crystal	symmetry	case	functional	remark	result	experimental value
Mg₂CdZnSe₄	P3m1	(112̄0)-oriented surface, film thickness 10.4 Å	r2SCAN	-	ionization potential 6.07 eV	-
LaPt4	I4/mmm	-	vdW-DF	-	formation enthalpy -0.63 eV/atom	-
TaSe₃ (tantalum triselenide)	P2₁/m	2D sheet, 1L	LDA	-	N(E) within ~0.2 eV of E_F 0.143 states/eV per atom	-
Zr₃S₄Se₂	P3̄m1	P at the Se position (PSe), substituted fraction x = 1/14	r2SCAN+D3(BJ)	-	lattice parameter along the a axis 3.705 Å; c 17.78 Å; mean distance between the dopant and its 3 nearest neighbours 2.556 Å; relative change in mean atomic volume -0.750 %	-
Ni2Cu3Al3	P-62m	Ga substituting for Al, 1 in 9	LDA	-	N(E) within ~0.4 eV of E_F 0.295 states/eV per atom	-
ZrNb₂P	Cmcm	-	r2SCAN	-	N(E) within ~0.4 eV of E_F 0.475 states/eV per atom	-
LaAuZnAs₂	P3m1	Ga at the Zn position (GaZn), substituted fraction x = 1/9	HSE06	-	N(E) within ~0.4 eV of E_F 0.106 states/eV per atom	-
alpha-Si3N4	P31c	-	GFN1-xTB (tight binding)	-	theoretical widest gap in the density of states around E_F 4.782 eV; theoretical electronic gap between occupied and empty levels 4.782 eV	optical gap 5.6 eV (powder, diffuse reflectance edge)
Au2ZnAt4	P-42m	Hg substituting for Zn, 1 in 4	TM	doubtful: it includes the strain energy of another functional's geometry	substitution energy 0.49 eV	-
LaRhGe	C2/m	-	PET-OMat-S (machine-learned potential)	-	formation enthalpy -0.87 eV/atom	-
TiV₃In₂C₂	P3m1	neutral In antisite on the Ti site (In_Ti), simulation box of 32 atoms	PBEsol	-	N(E) within ~0.4 eV of E_F 0.613 states/eV per atom	-
Sc₆Ir₅Pt	Cmmm	(010)-oriented surface, film thickness 6.6 Å	PBEsol	-	workfunction 4.28 eV	-
Ni₂PTe₂	P6₃/mmc	Al at the Ni position (AlNi), substituted fraction x = 1/12	rVV10	-	N(E) within ~0.4 eV of E_F 0.583 states/eV per atom	-
NaAg₅As₂S₈	Pm	-	M08-HX	-	median of the optical transition energies 9.249 eV	-
Pd₁₂CuSb₃	P4/mmm	neutral Sb antisite on the Pd site (SbPd) (site 4 of 5), 32 atoms per supercell, pure elements as reference	BEEF-vdW	doubtful: it includes the strain energy of another functional's geometry	defect formation enthalpy ΔH_f 0.23 eV	-
Sr₂BiSbO₆	R3	-	PBEsol	-	theoretical E_gap 2.91 eV	-
RbKMn₂F₆	I4̄2m	-	PBEsol	not the ground state	largest on-site spin moment 4.563 Bohr magnetons; magnetocrystalline anisotropy energy (positive for an easy axis) 0.000 meV/atom; MAE per unit volume (positive for easy-axis anisotropy) 0.000 MJ/m³; orbital moment m_orb of the most strongly magnetic element 0.000 Bohr magnetons; ΔE_mix vs. I4/mcm KMnF₃ and I4/mcm RbMnF₃ 1.793 meV/atom	-
TiNbCSn	P6̄m2	Pb at the Sn position (PbSn) (next to 6 Nb and 6 Sn), substituted fraction x = 1/8	PBEsol	-	N(E) within ~0.4 eV of E_F 0.527 states/eV per atom	-
Y₂Zn₂Al	-	slab cut parallel to the (100) plane, about 10 Å thick, orientation given in the ordered crystal's axes, with gadolinium in place of the outermost yttrium	PBEsol	-	N(E) within ~0.2 eV of E_F 1.127 states/eV per atom; spin polarization near the Fermi level -22.39 %; largest on-site spin moment 7.062 Bohr magnetons	-
PbSn3S4	Pm	-	HSE06	-	theoretical widest gap in the density of states around E_F 0.952 eV; theoretical electronic gap between occupied and empty levels 0.952 eV	-
Mo₅Sb₄	I4/m	-	r2SCAN	-	N(E) within ~0.4 eV of E_F 0.567 states/eV per atom	-
MgInBi	F-43m	-	PET-OMAD-S (machine-learned potential)	-	B_0 35 GPa	-
ordered Sn₀.₂₅Ge₀.₇₅Te	Amm2	-	HSE06	-	theoretical E_gap 0.00 eV	-
Ir₃Cu	P4/mmm	Rh at the Ir position (RhIr) (next to 12 Ir), dopant: Rh, 16.7%	r2SCAN	-	N(E) within ~0.4 eV of E_F 0.879 states/eV per atom	-